Formula & Symmetry & Functional & Intrinsic resistivity at 300 K [μΩ·cm] & observed \\
\hline
Cu$_3$TiTe$_2$S$_2$ & Cmm2, no. 35 & PBEsol & 97.5 & - \\
tantalum phosphide (TaP) & P-6m2, no. 187 & r2SCAN & 19.7 & TaP (I41md): resistivity 77.98 μΩ cm (single crystal, in the basal plane, 300 K, dc transport in a PPMS) \\
LiPt2Cu & P63/mmc & r2SCAN & 4.5 & - \\
BaLuTe$_2$ & R-3m, no. 166 & r2SCAN & 26.6 & - \\
HP-LaPdSn & - & PBEsol & 46.1 & - \\
UZr$_2$C$_3$ & Immm, no. 71 & r2SCAN & 15.7 & - \\
ScAuSi & P-6m2, no. 187 & PBEsol & 50.8 & - \\
RbSrAu$_2$Sb$_2$ & P-6m2, no. 187 & r2SCAN & 29.7 & - \\
LiAg$_2$Al$_5$ & R-3m, no. 166 & r2SCAN & 9.1 & - \\
Li$_3$Ca$_4$IrN$_4$ & Cmmm, no. 65 & r2SCAN & 7.0 & - \\
SrRh$_2$BP & I4mm, no. 107 & r2SCAN & 26.4 & - \\
ThSi2-type barium digermanide & - & PBEsol & 107.8 & - \\
La3As2Te & P-3m1 & r2SCAN & 25.9 & - \\
rock-salt LaTe & Fm-3m & r2SCAN & 29.5 & resistivity 50 μΩ cm (NaCl type) \\
NbRe & Pm-3m & PBEsol & 4.0 & - \\
copper monoselenide (CuSe) & P4/nmm, no. 129 & PBEsol & 23.6 & - \\